Simulation summary

| Compound | Space group | Functional | Remark | Formation energy from the elements [eV per atom] | experimental value |
|---|---|---|---|---|---|
| AlCu$_{3}$FePd$_{3}$ | P$\bar{4}$m2, No. 115 | SCAN | doubtful: it includes the strain energy of another functional's geometry | -0.32 | - |
| Mo$_{2}$N$_{5}$Ti$_{3}$ | R$\bar{3}$m, No. 166 | PBEsol | - | -1.32 | - |
| ordered Pd$_{2}$Ge$_{0.5}$Si$_{0.5}$ | C2/m, No. 12 | PBEsol | - | -0.56 | - |
| ordered Sn$_{0.5}$Si$_{0.5}$C | P3m1, No. 156 | PBE | - | 0.42 | - |
| IrO$_{8}$RuTi$_{2}$ | Cmm2, No. 35 | revTPSS | doubtful: it includes the strain energy of another functional's geometry | -1.86 | - |
| ordered W$_{0.75}$Mo$_{0.25}$Se$_{2}$ | P6$_{3}$/mmc, No. 194 | PBE+D3(BJ) | - | -0.59 | - |
| Ca2TiSnO6 | I4/m | PBE | - | -2.58 | - |
| AlB3N4 | Pmm2 | PBE+D3(BJ) | - | -0.81 | - |
| MgSb2 | I4/mmm | LAK | doubtful: it includes the strain energy of another functional's geometry | 0.21 | - |
| PtSe$_{4}$Zr | P$\bar{3}$m1, No. 164 | PET-MAD-S 1.6 (machine-learned potential) | doubtful: it includes the strain energy of another functional's geometry | -1.01 | - |
| PbTe$_{4}$Zn$_{3}$ | P6$_{3}$mc, No. 186 | r2SCAN | - | -0.43 | - |
| tetragonal CdBeSi2P4 | I-4 | PBE | - | -0.26 | - |
| LiPt$_{2}$Zn | P4/mmm, No. 123 | PET-OMAD-S (machine-learned potential) | - | -0.53 | - |
| Ba$_{4}$CoFe$_{8}$O$_{17}$ | C2, No. 5 | PBE+U | - | -1.99 | - |
| Ba$_{4}$Cr$_{2}$O$_{7}$ | Cmce, No. 64 | PBE+U | - | -2.72 | - |
| MoGeSi | P4/mmm | SevenNet-l3i5 (machine-learned potential) | - | -0.28 | - |
| Li$_{2}$O$_{6}$PTa | R3, No. 146 | RPBE | doubtful: it includes the strain energy of another functional's geometry | -2.10 | - |
| Hf$_{3}$O$_{6}$Sr | P4/mmm, No. 123 | PBEsol | doubtful | -2.69 | - |
| In2Sb2SeTe5 | Cm | r2SCAN | doubtful: it includes the strain energy of another functional's geometry | -0.20 | - |
| AsSSb$_{3}$Se$_{3}$Te$_{2}$ | Cm, No. 8 | MACE-MPA-0 (machine-learned potential) | doubtful: it includes the strain energy of another functional's geometry | -0.10 | - |
| HfW2MoN2 | P4mm | PBE | doubtful: it includes the strain energy of another functional's geometry | -0.57 | - |
| Sb$_{2}$SnTe$_{4}$ | I$\bar{4}$m2, No. 119 | PW91 | - | -0.08 | Sb2SnTe4 (R-3m): formation enthalpy = -143.6 kJ/mol (powder, 298 K, EMF of concentration cells) |
| TaSiC2 | P3m1 | rSCAN | doubtful: it includes the strain energy of another functional's geometry | 0.00 | - |
| MoN$_{3}$TaW | Amm2, No. 38 | PET-MAD-S 1.6 (machine-learned potential) | - | -0.65 | - |
| C$_{3}$Ti$_{4}$ | R$\bar{3}$m, No. 166 | PET-OMat-S (machine-learned potential) | - | -0.56 | - |
| BiGeSbSe$_{4}$ | I$\bar{4}$m2, No. 119 | PBE | - | -0.17 | - |
| LuO$_{7}$Si$_{2}$Y | C2, No. 5 | MS2 | doubtful: it includes the strain energy of another functional's geometry | -3.21 | - |
| Ga$_{2}$Pt$_{3}$Zn$_{3}$ | Pmm2, No. 25 | SevenNet-l3i5 (machine-learned potential) | - | -0.45 | - |
| CaPb2Zr3O9 | Amm2 | revPBE | doubtful: it includes the strain energy of another functional's geometry | -2.58 | - |
| Bi2O3 | P-3m1 | PBEsol | - | -1.17 | Bi2O3 (monoclinic, P21/c): formation enthalpy = -1.19 eV/atom (298 K) |
| AlCa$_{2}$O$_{6}$Ta | P4/mmm, No. 123 | PBE | - | -3.00 | - |
| orthorhombic ReW2TaSe8 | Pmm2 | PET-OMat-S (machine-learned potential) | doubtful: it includes the strain energy of another functional's geometry | -0.49 | - |